First-principles data

PET-OMAD-S (machine-learned potential) predicts that Au2Ge2Te5 (space group No. 164) (remark: doubtful: the cell is unstable against strain in DFT) has a VRH shear modulus G of 23.14 GPa, a modulus of elasticity (Hill average) of 62.45 GPa, a C11 of 102.3 GPa, a C12 of 50.31 GPa, a C13 of 57.67 GPa and a C33 of 86.47 GPa. PBE gives Br6Cs2MgTi (space group No. 164) an E_f of -1.61 eV atom⁻¹. PBEsol gives a (10-10)-oriented surface of w-boron nitride (space group No. 186) (6.6 Å film) an EA of 1.43 eV. Measurements on BN (cubic, F-43m) find an electron affinity of -0.3 eV. PBEsol gives O4TiW (space group No. 8) (remark: doubtful: the cell isn't fully relaxed) a density of electronic states g(E) within roughly 0.4 eV on either side of the Fermi level of 0.224 states/eV per atom. r2SCAN gives a (11-20)-oriented surface of ordered Cd0.5Zn0.5Te (space group No. 156) (8.8 Å film) an EA of 3.41 eV. PBE+D3(BJ) gives a neutral Se self-interstitial in ordered MoSe1.5Te0.5 (space group No. 31) (24-atom cell) (remark: doubtful: the cells may differ in a second way, such as a distortion that only some of them made, so their differences needn't come from the stated change) a max. displacement of host atoms of 1.146 Å. PBEsol predicts that CoFe3NiPt (space group No. 38) (remark: doubtful: it includes the strain energy of another functional's geometry) has an E_f of -0.05 eV atom⁻¹. r2SCAN predicts that a Mo atom occupying a W lattice site in a sheet of WS2 (tungsten disulfide) (1 in 12) has an EA of 4.08 eV. AM05 predicts that BiCrO3 (bismuth chromite) (space group No. 155) has a maximum local spin moment of 2.463 μB. Experimentally, BiCrO3 (C2/c) has an ordered moment of 2.55 μB (for Cr, by neutron diffraction). LDA+SOC gives cubic zirconium nitride a calculated band gap Eg of 0.00 eV. As measured, it has a band gap of 0 eV (NaCl type, a metal, no gap). AM05 gives a Sr atom occupying a Ca lattice site in CaB6 (calcium hexaboride) (space group No. 221) (1 in 4) a calculated energy separation between the highest filled and lowest empty states of 0.000 eV. PBE gives Al4N3P (space group No. 215) a bulk elastic modulus of 145 GPa. LDA gives a (11-20)-oriented surface of ordered ZnS0.5Se0.5 (space group No. 156) (9.6 Å film) an EA of 3.84 eV. HSE06@PBE gives BaF6PbSr (space group No. 156) a calculated band gap Eg of 6.16 eV. r2SCAN predicts that the (11-20) surface of ZnHgSTe (space group P3m1) (4.3 Å film) has a calculated smallest valence-to-conduction band gap at the same k-point of 2.373 eV. PBEsol predicts that a (010)-oriented surface of PdPtSi2 (space group No. 31) (11.1 Å film) has a work function φ of 4.90 eV.